Computed values

[HSE] PbTi2O6 [C2/m, no. 12]: calculated direct gap E_g^dir = 2.58 eV, calculated E_g (with SOC) = 2.29 eV
[r²SCAN+rVV10] Ca2AsI [R-3m]: average volume per atom = 30.4 Å3/atom; vs lab value: volume = 31.10 Å³/atom (diffraction)
[QSGW with the vertex] zincblende MgTe: bandgap E_g (QSGW + vertex) = 4.25 eV, vertex-corrected QSGW direct band gap = 4.25 eV; vs lab value: band gap = 3.6 eV, band gap = 3.5 eV (quoted in the Experimental column of Table 1)
[r²SCAN+rVV10] CaY2AlO5Cl [P4/nmm, no. 129]: B_0 = 89 GPa
[r²SCAN+rVV10] HfOS [P213]: calculated electronic band gap = 3.25 eV
[HSE] Y3Sb5O12 [P4mm, no. 99]: calculated direct gap E_g^dir = 1.47 eV
[r²SCAN] zircon-type ScAsO4 (100) surface [I41/amd, no. 141]: E_vac − E_VBM = 8.03 eV
[r²SCAN+rVV10] CsAgZrS3 [P21/m, no. 11]: formation energy per atom = -1.41 eV atom⁻¹
[r²SCAN] HfZrO4 [C2/m, no. 12]: formation energy per atom = -3.73 eV atom⁻¹
[r²SCAN] Lu5Ta2N5 [I4/mmm, no. 139]: shear modulus G = 125 GPa, Young's modulus E = 305 GPa
[r²SCAN] KBa4Sr3Ir4Ta4O24 [P-43m, no. 215]: formation energy per atom = -2.60 eV atom⁻¹
[r²SCAN] Ta3Nb7Pd16 [Pmmm]: shear modulus G = 73 GPa, Young's modulus E = 197 GPa
[r²SCAN] HfZn (01-15) surface [R-3m, no. 166]: surface formation energy = 1.94 J m⁻²
[r²SCAN] Sm2Zr2O5SeS [I4mm, no. 107]: formation energy per atom = -3.33 eV atom⁻¹
[r²SCAN+U] MnF2 [Pbca]: formation energy per atom = -2.95 eV atom⁻¹; vs lab value: MnF2 (P42/mnm): formation enthalpy = -190 kcal/mol (298 K)
[r²SCAN+rVV10] Cs2Au [P63/mmc], (10-10) surface: vacuum work function = 1.77 eV